Simulation summary

crystal, symmetry, system, lab value, method, remark, result
LaCuOSe, "P4/nmm, tetragonal", -0.5% biaxial strain in the (110) plane, unstrained LaCuOSe (P4/nmm): volume = 18.19 Å³/atom (diffraction), AM05, -, mean atomic volume 17.6 Å³/atom
BaFe2S3, Cmcm, "+1.5% uniaxial strain along [100], other dimensions held", -, DFT-PBE, doubtful, ⟨dNN⟩ 2.359 angstrom; shortest center-to-vertex distance in the Fe coordination polyhedron 2.173 angstrom; longest Fe–neighbour distance in the first coordination sphere 2.176 angstrom
SnSiO4, "F-43m, cubic", -, -, DFT-PBEsol, -, conduction-band effective mass 0.48 m₀
Sn2PbSi, R3m, -, -, DFT-PBE, -, D_calc 5.847 g cm⁻³; ⟨dNN⟩ 2.754 angstrom; unit-cell parameter a 4.529 angstrom; cell parameter along the c axis 22.67 angstrom; mean distance between the lead site and the 4 closest atoms 2.830 angstrom
L10 NiFe, -, +3% uniaxial strain along [001], -, MACE-MPA-0 (machine-learned potential), -, minimum optical phonon frequency ω_min at the Γ point (imaginary modes negative) 157.5 cm^-1
NaCuHg, P-6m2, -, -, RPBE, doubtful: it relaxed to a cell whose proportions differ from the given one's by over 8%; without LO-TO splitting, highest optical phonon frequency at Γ 207 cm^-1
WCrP2I2, "P-6m2, hexagonal", on the lattice of WMoP2I2, -, rev-vdW-DF2, doubtful, density of states N(E) averaged over approximately EF ± 0.2 eV 0.703 states/eV per atom
VTiO3, "Pm-3m, cubic", at 4 GPa, -, DFT (LDA), -, mean atomic volume 10.4 Å³/atom
FeCo3S8, "R-3, rhombohedral", -, -, DFT-PBE, -, mean atomic volume 13.7 Å³/atom
AlGa2PAs2, "Imm2, orthorhombic", -, -, DFT-PBEsol, doubtful, average ε∞ 11.37; direction-averaged n(0) 3.372
CdSnO3, C2/m, +2% biaxial strain in the (001) plane, -, DFT (LDA), -, longest O–neighbour distance in the first coordination sphere 2.224 angstrom; εzz (z normal to the (001) plane) -2.516 %
Ga4AlN5, "R3m, rhombohedral", -, -, DFT-PBEsol, -, conduction-band effective mass 0.19 m₀
Ba3Cd2Sb4, "C2/m, monoclinic", "+2% uniaxial strain along [010], other dimensions held", -, DFT-PBE, -, E_strain 2.203 meV per atom; tension-positive uniaxial stress 1.065 GPa
cubic perovskite NaTaO3, -, -, volume = 12.15 Å³/atom (diffraction), SevenNet-0+D3(BJ) (machine-learned potential), -, mean atomic volume 12.5 Å³/atom
In3GaN4, "P-43m, cubic", +2.4% biaxial strain in the (110) plane, -, GFN1-xTB (tight binding), -, mean atomic volume 16.5 Å³/atom
SnGeSi6O16, "C2, monoclinic", -1% biaxial strain in the (010) plane, -, PBE+D3(BJ), -, conduction-band effective mass 0.75 m₀
CdSe, "Fm-3m, cubic", +3.6% uniaxial strain along [111], -, DFT-PBEsol, doubtful, density of states N(E) averaged over approximately EF ± 0.2 eV 0.169 states/eV per atom
InB7N8, "Cmm2, orthorhombic", -, -, PET-MAD-S 1.6+D3(BJ) (machine-learned potential), -, minimum optical phonon frequency ω_min at the Γ point (imaginary modes negative) -313.6 cm^-1
zinc blende SiGe, "F-43m, cubic", -, -, DFT-PBE, -, Hill-averaged Poisson ratio 0.194; calculated Vickers hardness (empirical relation) 8.609 GPa; longitudinal acoustic velocity (polycrystalline average) 6.292 km/s; polycrystalline transverse sound velocity 3.878 km/s; Debye temperature (elastic) 454.2 K
B2PN, -, "2D sheet, +1.6% uniaxial strain along a shortest lattice vector, other dimensions held", -, DFT-PBE, -, theoretical Eg (direct) 2.099 eV
trigonal Te, P3221, at 1 GPa, "Te (A8, hexagonal, P3121) at ambient pressure: a = 4.457, c = 5.927 Å (298 K); Te (hexagonal-rhombohedral, metallic, P3121) at ambient pressure: density = 6.24 g/cm³", PBE+D3(BJ), -, unit-cell parameter a 4.253 angstrom; cell parameter along the c axis 5.974 angstrom; D_calc 6.794 g cm⁻³; ⟨dNN⟩ 2.920 angstrom; shortest center-to-vertex distance in the Te coordination polyhedron 2.920 angstrom; longest Te–neighbour distance in the first coordination sphere 2.920 angstrom
MgCdSSe, "Pmm2, orthorhombic", -1% biaxial strain in the (001) plane, -, DFT-PBEsol, -, E_strain 0.720 meV per atom; mean in-plane stress σ∥ (positive = tensile) -0.462 GPa
Cu2GaInS4, "I-4, tetragonal", -, -, MACE-MPA-0+D3(BJ) (machine-learned potential), -, mean atomic volume 19.7 Å³/atom
Sn3Sb2Te6, "C2/m, monoclinic", "+1.5% biaxial strain in the (010) plane, other dimensions held", -, DFT-PBE, -, density of states N(E) averaged over approximately EF ± 0.4 eV 0.351 states/eV per atom
Sr3Zr2HfO9, "P-3m1, trigonal", -, -, MACE-MPA-0 (machine-learned potential), -, formation energy per atom -3.41 eV per atom
Na2Zn2CTe, "Pmm2, orthorhombic", -, -, DFT-PBEsol, -, mean atomic volume 20.8 Å³/atom
HgMg2S2Se, "P3m1, trigonal", -, -, DFT (LDA), -, conduction-band effective mass 0.11 m₀
GaAlN2, "P3m1, trigonal", P3m1 order with 50% unlike pairs, -, DFT-PBEsol, -, mean atomic volume 10.9 Å³/atom
MoReS3Se, "P3m1, trigonal", +1.5% uniaxial strain along [1-100], -, rev-vdW-DF2, -, theoretical bandgap energy 0.00 eV
lanarkite-type Pb2MoO5, -, -2% uniaxial strain along [010], "unstrained Pb2MoO5 (C2/m): band gap = 4.25 eV (single crystal, optical absorption edge)", HSE06@PBE, -, theoretical bandgap energy 3.86 eV
La2FeTiS6, "Fm-3m, cubic", -, -, DFT-PBEsol, doubtful, density of states N(E) averaged over approximately EF ± 0.2 eV 0.246 states/eV per atom
Al2CS, "P3m1, trigonal", "-2.4% biaxial strain in the (11-20) plane, other dimensions held", -, PBEsol+D3, doubtful, hole conductivity effective mass (directional harmonic mean) 0.544 m₀